{"compound": "Pb3Sn2S3Te2", "space_group": "#8", "method": "PET-MAD-S 1.6 (machine-learned potential)", "volume per atom [Å3/atom]": 29.2}
{"compound": "Y2Mo2Ge2C", "space_group": "#12", "method": "DFT (PBEsol)", "volume per atom [Å3/atom]": 17.6}
{"compound": "ordered W0.5Mo0.5S2", "space_group": "#8", "method": "DFT-LDA", "volume per atom [Å3/atom]": 16.9}
{"compound": "La2TiN2Te2", "space_group": "#139", "method": "DFT (PBEsol)", "volume per atom [Å3/atom]": 20.4}
{"compound": "Zr3Nb2TaGe4", "space_group": "P2/m", "method": "DFT (r2SCAN)", "volume per atom [Å3/atom]": 17.9}
{"compound": "Ba-Sr-Mg-In compound BaSrMgIn", "space_group": "#216", "method": "r2SCAN+D3(BJ)", "volume per atom [Å3/atom]": 36.3}
{"compound": "hexagonal perovskite cesium trichlorovanadate(II)", "measured": "volume 26.79 Å³/atom (diffraction)", "method": "DFT (r2SCAN)", "remark": "not the ground state", "volume per atom [Å3/atom]": 28.3}
{"compound": "SnGe2Si3N8", "space_group": "Cc", "method": "hybrid DFT (HSE06)", "volume per atom [Å3/atom]": 12.0}
{"compound": "Pt4CuGa", "space_group": "C2/m", "method": "DFT (r2SCAN)", "volume per atom [Å3/atom]": 14.4}
{"compound": "rubidium chromium sulfide (RbCr5S8)", "space_group": "#12", "measured": "volume 18.40 Å³/atom (diffraction)", "method": "SevenNet-l3i5 (machine-learned potential)", "volume per atom [Å3/atom]": 19.2}
{"compound": "W-Rh compound WRh3", "space_group": "#139", "measured": "WRh3 (P63/mmc): volume 14.00 Å³/atom (diffraction)", "method": "MACE-MPA-0 (machine-learned potential)", "volume per atom [Å3/atom]": 14.6}
{"compound": "Mo4S2Te5Se", "space_group": "#6", "method": "rVV10", "volume per atom [Å3/atom]": 24.0}
{"compound": "manganese copper cobalt selenide (Mn2CuCoSe4)", "space_group": "#111", "method": "MACE-MPA-0 (machine-learned potential)", "volume per atom [Å3/atom]": 22.9}
{"compound": "Zn-Al compound Zn3Al", "space_group": "#123", "method": "DFT (PBEsol)", "volume per atom [Å3/atom]": 14.7}
{"compound": "CsHIF7", "space_group": "#2", "measured": "volume 16.32 Å³/atom (120 K, diffraction)", "method": "DFT (PBEsol)", "volume per atom [Å3/atom]": 17.1}
{"compound": "CaMgHg2Zn3S7", "space_group": "#8", "method": "DFT (r2SCAN)", "volume per atom [Å3/atom]": 23.1}